r²SCAN shifted to the HSE06 gap predicts that BiO2 in Pmc2_1, orthorhombic has a static refractive index n(0) of 2.31, a high-frequency relative permittivity of 5.32, a refractive index n (λ = 589 nm) of 2.84, a long-wavelength birefringence of 0.096, a birefringence at 589 nm of 0.409 and a lowest photon energy with direct absorption coefficient α_dir ≥ 1 μm⁻¹ of 2.08 eV. HSE06 predicts that ZrHTeCl in R3m has a calculated minimum vertical gap between the valence and conduction bands of 2.48 eV, a calculated fundamental gap including spin–orbit effects of 1.95 eV and a calculated minimum direct band gap with spin-orbit coupling of 2.34 eV. r2SCAN gives Na2Ag3OsO6 in C2/m, monoclinic a m*_DOS (electrons) of 2.8 m0, a CB effective density of states at room temperature of 1.2e+20 cm⁻³, a spacing of the two lowest conduction bands in the spin channel of the CBM of 0.01 eV, a mh* of 0.92 m0, a hole DOS effective mass of 2.7 m0 and an effective density of states in the valence band at room temperature of 1.1e+20 cm⁻³. r2SCAN gives WPt6Cu in P4/mmm, tetragonal a plasma energy of 3.25 eV, a vF,rms of 3.25 ×10⁵ m/s, a bulk resistivity × electron mean free path of 17.1 ×10⁻¹⁶ Ω m², a smallest intraband plasma frequency of 2.63 eV, a largest principal plasma frequency of 3.52 eV and an electrical resistivity times electron mean free path (ρ·λ) for transport along the best axis of 14.8 ×10⁻¹⁶ Ω m². r²SCAN+rVV10 predicts that Ba3InBi3 in Cmce, orthorhombic has a 44 component of the elastic stiffness tensor in Voigt notation of 12.0 GPa, a 55 component of the elastic stiffness tensor in Voigt notation of 10.1 GPa and a 66 component of the elastic stiffness tensor in Voigt notation of 12.3 GPa. r²SCAN+rVV10 gives Rb2TcCl5F in I4mm a rubidium 4p occupation number per atom of 6.0, an occupied Rb 4p band center relative to the valence band maximum of -9.11 eV, a technetium 4d occupation number per atom of 5.0, an occupied Tc 4d band center relative to the valence band maximum of -2.90 eV, a chlorine 3p occupation number per atom of 5.5 and an occupied Cl 3p band center relative to the valence band maximum of -2.17 eV. r2SCAN predicts that K4(O2)F6 in P-1 has a calculated minimum vertical gap between the valence and conduction bands of 0.49 eV. r2SCAN predicts that Cs4RbReO6 in C2/m, monoclinic has a me* at 14° from [101] of 0.73 m0, an electron effective mass along the b axis of 0.92 m0 and a me* at 12° from [10−1] of 1.3 m0. r²SCAN+rVV10 gives C8H6CuN8 in C2/c, monoclinic an electron effective mass along the b axis of 29 m0. r2SCAN gives Zr2PtAu in P2_1/m, monoclinic an interband ε2 at 3 eV of 10 and an interband ε2 at 5 eV of 9.2. r2SCAN gives Ca3Ag2Si4O14 in C2/c, monoclinic a ⟨q_Bader⟩(Ag) of 1.28 e, a ⟨q_Bader⟩(Ca) of 1.66 e, a ⟨q_Bader⟩(Si) of 3.31 e and a ⟨q_Bader⟩(O) of -1.48 e. r2SCAN predicts that LaRhSn in Pnma, orthorhombic has an interband ε2 at 0.5 eV of 39, an interband ε2 at 0.75 eV of 41, an interband ε2 at 1 eV of 38, an interband ε2 at 1.25 eV of 33, an interband ε2 at 1.5 eV of 23 and an interband ε2 at 2 eV of 14. r²SCAN shifted to the HSE06 gap gives Ba2IrO5 in Pnma, orthorhombic a static refractive index n(0) of 2.45, a high-frequency relative permittivity of 6.03, a refractive index n (λ = 589 nm) of 2.97, a long-wavelength birefringence of 0.051, a birefringence at 589 nm of 0.189 and a lowest photon energy with direct absorption coefficient α_dir ≥ 1 μm⁻¹ of 2.20 eV. r²SCAN+rVV10 shifted to the HSE06 gap predicts that LiAgThSe3 in Cmcm, orthorhombic has a static refractive index n(0) of 2.64, a high-frequency relative permittivity of 6.98, a refractive index n (λ = 589 nm) of 2.89, a long-wavelength birefringence of 0.123, a birefringence at 589 nm of 0.139 and a lowest photon energy with direct absorption coefficient α_dir ≥ 1 μm⁻¹ of 2.80 eV. r2SCAN predicts that Pt6GaSb in P4/mmm, tetragonal has a 11 component of the elastic stiffness tensor in Voigt notation of 284 GPa, a 12 component of the elastic stiffness tensor in Voigt notation of 194 GPa, a 13 component of the elastic stiffness tensor in Voigt notation of 195 GPa, a 33 component of the elastic stiffness tensor in Voigt notation of 280 GPa, a 44 component of the elastic stiffness tensor in Voigt notation of 66.5 GPa and a 66 component of the elastic stiffness tensor in Voigt notation of 61.3 GPa. r²SCAN+rVV10 gives AgSn4Se8 in R-3m, rhombohedral a G of 24.1 GPa, an E of 60.2 GPa, a Poisson coefficient of 0.25, a ρ of 5.98 g/cm³, a bulk modulus of 36.8 GPa and a universal elastic anisotropy index of 0.70. r2SCAN predicts that ordered MnAs0.25P0.75 in Pmm2, orthorhombic has a d(log moment)/d(log volume) of 1.11 and a bulk modulus of 68.2 GPa. r²SCAN+rVV10 predicts that KHg2InSe4 in I222 has a potassium electric field gradient (Vzz) of 0.63 ×10²¹ V/m², an asymmetry parameter of the electric field gradient at K of 0.56, a magnitude of the K quadrupole coupling constant of 0.925 MHz, a maximum potassium nuclear quadrupole resonance (NQR) frequency of 0.486 MHz, an indium electric field gradient (Vzz) of -0.49 ×10²¹ V/m² and an asymmetry parameter of the electric field gradient at In of 0.76. r2SCAN predicts that YAg2In in Fm-3m has an unscreened plasma energy of the conduction electrons of 4.88 eV, a lowest-energy plasmon of 11.59 eV, a Q_LSP (−ε′/ε″) at 633 nm of 0.02, an αs (opaque sample) of 43 %, a visible transmittance T_vis at a film thickness of 10 nm of 24 % and a mean ε2 over 800–2500 nm (interband only, no Drude term) of 19. r²SCAN shifted to the HSE06 gap predicts that Hf2CoRhAs2 in Pm, monoclinic has a n (E ∥ b, λ = 589 nm) of 4.67, a n (E ∥ a, λ = 589 nm) of 4.68 and a refractive index n for 589 nm light polarised normal to (001) of 4.75. r²SCAN+rVV10 predicts that C21H18Si in P-1, triclinic has an energy separation between the two highest valence bands of 0.00 eV. r²SCAN+rVV10 gives SnBr4·5H2O in C2/c a NN O–H separation of 0.97 Å, a NN Sn–O separation of 2.14 Å, a NN H–Br separation of 2.43 Å and a NN Sn–Br separation of 2.57 Å. r²SCAN+rVV10 predicts that RbNiPS4 in I4/mcm has a m*_DOS (electrons) of 2.0 m0, a CB effective density of states at room temperature of 7.3e+19 cm⁻³, a CB1–CB2 separation of 0.28 eV, a mh* of 4.5 m0, a hole DOS effective mass of 5.1 m0 and an effective density of states in the valence band at room temperature of 2.9e+20 cm⁻³. r²SCAN+rVV10 predicts that C6H10O3 in P3_2, trigonal has a volume of 8.2 Å³/atom. In the lab, C6H10O3 (P32) shows a volume of 8.81 Å³/atom (180 K, diffraction).